According to GGA-PBE, AgInBi₂ [Immm] has a crystallographic density D_x of 9.290 g/cc, an average nearest-neighbour interatomic distance of 3.017 Å, a cell parameter a of 3.622 Å, a b lattice parameter of 4.602 Å, a cell length c of 13.74 Å and an avg. NN distance at the Bi site (12 neighbors) of 3.607 Å.
According to GGA-PBEsol, MoAlB3 [Cm] has a crystallographic density D_x of 5.109 g/cc, an average nearest-neighbour interatomic distance of 1.974 Å, a cell parameter a of 7.843 Å, a b lattice parameter of 3.056 Å, a cell length c of 5.185 Å and an interaxial angle β in the conventional cell of 125.6 degrees.
At the GGA-PBEsol level, CuAu-ordered In₀.₅Ga₀.₅Sb [P4̄m2] shows a crystallographic density D_x of 5.635 g/cc, an average nearest-neighbour interatomic distance of 2.706 Å, a cell parameter a of 4.466 Å, a cell length c of 6.324 Å and a minimum nearest-neighbour distance for Ga of 2.674 Å.
According to PBE+D3(BJ), 4H-tin diselenide has a crystallographic density D_x of 6.003 g/cc, an average nearest-neighbour interatomic distance of 2.732 Å, a cell parameter a of 3.839 Å, a cell length c of 11.99 Å and an avg. NN distance at the Se site (3 neighbors) of 2.733 Å. In experiments on SnSe2 (trigonal, P-3m1), the density is 6.01 g/cm³.
At the GGA-PBEsol level, SmPtNiSi₂ [I4mm] shows a crystallographic density D_x of 9.335 g/cc, an average nearest-neighbour interatomic distance of 2.485 Å, a cell parameter a of 4.110 Å, a cell length c of 9.697 Å and an avg. NN distance at the Sm site (18 neighbors) of 3.220 Å.
At the PBE+D3(BJ) level, ordered VWSe₃.₅Te₀.₅ [P3m1] shows a crystallographic density D_x of 7.930 g/cc, an average nearest-neighbour interatomic distance of 2.526 Å, a cell parameter a of 3.315 Å, a cell length c of 25.30 Å and an avg. NN distance at the V site (6 neighbors) of 2.486 Å.
According to GGA-PBE, simple cubic antimony has a crystallographic density D_x of 6.780 g/cc, an average nearest-neighbour interatomic distance of 3.101 Å, a cell parameter a of 3.101 Å and an avg. NN distance at the Sb site (6 neighbors) of 3.101 Å. In experiments on Sb (Pm-3m), a = 3.16 Å (diffraction). In experiments on Sb (rhombic), the density is 6.62 g/cm³.
At the GGA-PBEsol level, Li₁₂ReMoN₈ [P4̄m2] shows a crystallographic density D_x of 3.710 g/cc, an average nearest-neighbour interatomic distance of 1.967 Å, a cell parameter a of 6.637 Å, a cell length c of 4.851 Å and an avg. NN distance at the Re site (4 neighbors) of 1.881 Å.
According to r²SCAN, indium germanate (In₂Ge₂O₇) [Fd3̄m] (biaxially strained by -2% in the (001) plane) has a crystallographic density D_x of 7.159 g/cc, an average nearest-neighbour interatomic distance of 1.929 Å, a minimum distance from In to its nearest neighbors of 2.094 Å, a maximum distance from In to its first-shell neighbors of 2.094 Å and a strain component in the direction normal to (001) of 1.349 %.
At the GGA-PBE level, HgBe₃S₃Se [P3m1] shows a crystallographic density D_x of 4.715 g/cc, an average nearest-neighbour interatomic distance of 2.186 Å, a cell parameter a of 3.621 Å, a cell length c of 12.49 Å and an avg. NN distance at the Be site (4 neighbors) of 2.180 Å.
At the GGA-PBEsol level, CuPt-ordered InP₀.₅As₀.₅ shows a crystallographic density D_x of 5.229 g/cc, an average nearest-neighbour interatomic distance of 2.566 Å, a cell parameter a of 4.223 Å, a cell length c of 20.70 Å and an avg. NN distance at the As site (4 neighbors) of 2.612 Å.
At the PBE+D3(BJ) level, TiPI [P3m1] shows a crystallographic density D_x of 4.982 g/cc, an average nearest-neighbour interatomic distance of 2.557 Å, a cell parameter a of 3.641 Å, a cell length c of 5.974 Å and an avg. NN distance at the Ti site (3 neighbors) of 2.407 Å.
According to GGA-PBEsol, luzonite AlGa3As4 [P-43m] (remark: doubtful) has a crystallographic density D_x of 4.833 g/cc.
According to GGA-PBE, Li₂Ag₃In₃ [Cm] (biaxially strained by +3% in the (001) plane) has a crystallographic density D_x of 7.066 g/cc, an average nearest-neighbour interatomic distance of 2.862 Å, a minimum distance from In to its nearest neighbors of 2.814 Å and a strain component in the direction normal to (001) of -2.103 %.
At the GGA-PBEsol level, Cd2Ta2O7 [Fd-3m] (+2% uniaxial strain along [110]) shows a crystallographic density D_x of 8.192 g/cc, an average nearest-neighbour interatomic distance of 2.046 Å, a minimum distance from Cd to its nearest neighbors of 2.243 Å, a maximum distance from Cd to its first-shell neighbors of 2.272 Å and a mean transverse strain ε_trans of -0.536 %.
According to GGA-PBEsol, Zr₃Al₃C₅ [P6₃/mmc] has a crystallographic density D_x of 5.211 g/cc, an average nearest-neighbour interatomic distance of 2.137 Å, a cell parameter a of 3.334 Å, a cell length c of 27.46 Å and an avg. NN distance at the Zr site (6 neighbors) of 2.374 Å. In the lab, it shows a density of 5.02 g/cm³ (ceramic) and a = 3.347, c = 27.642 Å (powder, X-ray diffraction).